We ran PBE+D3(BJ) on trigonal W₃MoS₂Se₆ in P3m1, no. 156 and found that its unit-cell parameter a is 3.244 Å, its lattice parameter c is 25.21 Å, its crystal density is 8.566 g/cm3 and its average nearest-neighbour interatomic distance is 2.491 Å.

We ran DFT (PBEsol) on orthorhombic Ge₂SiC in Pmm2, no. 25 (under 12 GPa pressure) and found that its unit-cell parameter a is 3.220 Å, its unit-cell edge length b is 3.681 Å, its lattice parameter c is 10.23 Å, its crystal density is 5.077 g/cm3, its average nearest-neighbour interatomic distance is 2.099 Å and its shortest C–neighbor distance in the first coordination shell is 1.866 Å.

When orthorhombic TaNb₃O₈ in Pmmm, no. 47 (+0.5% isotropic strain within the (001) plane) is calculated with r2SCAN meta-GGA, the unit-cell parameter a is 2.913 Å, the unit-cell edge length b is 7.016 Å, the lattice parameter c is 6.977 Å, the crystal density is 6.845 g/cm3, the average nearest-neighbour interatomic distance is 2.015 Å and the shortest Ta–neighbor distance in the first coordination shell is 1.989 Å.

Experimentally, FePO4 (Cmcm) has a = 5.231, b = 7.774, c = 6.333 Å (neutron powder diffraction, on the paper's own axes). Experimentally, FePO4 (ε, Cmcm) has a density of 3.84 g/cm³ (metastable high-pressure polymorph). We ran DFT (PBE) on FePO₄-II (+2% isotropic strain within the (001) plane) and found that its unit-cell parameter a is 5.413 Å, its unit-cell edge length b is 8.079 Å, its lattice parameter c is 6.358 Å, its crystal density is 3.603 g/cm3, its average nearest-neighbour interatomic distance is 1.616 Å and its shortest O–neighbor distance in the first coordination shell is 1.539 Å.